{"formula": "rock-salt ZrC", "sg": "Fm-3m", "case": "at 4 GPa", "xc": "GGA-PBEsol", "EPC constant λ": 0.166, "electron mean free path (EMFP) at 300 K [nm]": 23.94}
{"formula": "AlLiSi", "sg": "#216", "case": "-1% (110) biaxial strain", "xc": "GGA-PBEsol", "minimum optical phonon frequency ω_min at the Γ point (imaginary modes negative) [1/cm]": 350.7}
{"formula": "NbTaV2C4", "sg": "#123", "xc": "MACE-MPA-0 (machine-learned potential)", "minimum optical phonon frequency ω_min at the Γ point (imaginary modes negative) [1/cm]": 110.1}
{"formula": "hcp scandium", "xc": "GGA-PBE", "bulk modulus K [GPa]": 55, "observed": "bulk modulus 56.6 GPa (hexagonal)"}
{"formula": "boron subphosphide (B6P)", "sg": "#166", "xc": "HSE06@PBE", "calculated Eg^dir [eV]": 3.472}
{"formula": "body-centered cubic columbium", "case": "P = 20 GPa", "xc": "GGA-PBE", "electronic density of states near the Fermi level (within about 0.2 eV) [states/eV per atom]": 1.328, "mean Fermi velocity ⟨vF⟩ [10⁵ m/s]": 6.244, "free-carrier plasma energy averaged over all directions [eV]": 10.29, "⟨ρλ⟩ (orientational average) [10⁻¹⁶ Ω m²]": 3.551, "observed": "Nb (Im-3m) at ambient pressure: plasma energy 7.21 eV (from infrared Drude fit, optical), product of resistivity and mean free path 3.7 10⁻¹⁶ Ω m² (the empirical constant of Goodman and Kuhn)"}
{"formula": "AlHfCN", "sg": "#156", "xc": "PET-OMAD-S (machine-learned potential)", "remark": "without LO-TO splitting", "maximum zone-center phonon frequency (no LO-TO splitting) [1/cm]": 668}
{"formula": "stishovite (silicon(IV) oxide)", "xc": "PET-OMAD-S (machine-learned potential)", "bulk modulus K [GPa]": 281, "observed": "bulk modulus 313 GPa (stishovite)"}
{"formula": "layered lithium cobalt dioxide", "sg": "#166", "case": "-1% (10-10) biaxial strain", "xc": "WC", "remark": "doubtful", "electron band mass [mₑ]": 1.51}
{"formula": "AlGa3P4", "sg": "#121", "xc": "GGA-PBEsol", "remark": "doubtful", "electron band mass [mₑ]": 0.33}
{"formula": "Al2Mo3Ti3", "sg": "#155", "xc": "r²SCAN", "minimum optical phonon frequency ω_min at the Γ point (imaginary modes negative) [1/cm]": 102.0}
{"formula": "marcasite-type ruthenium diphosphide", "xc": "GGA-PBEsol", "remark": "without LO-TO splitting", "maximum zone-center phonon frequency (no LO-TO splitting) [1/cm]": 510}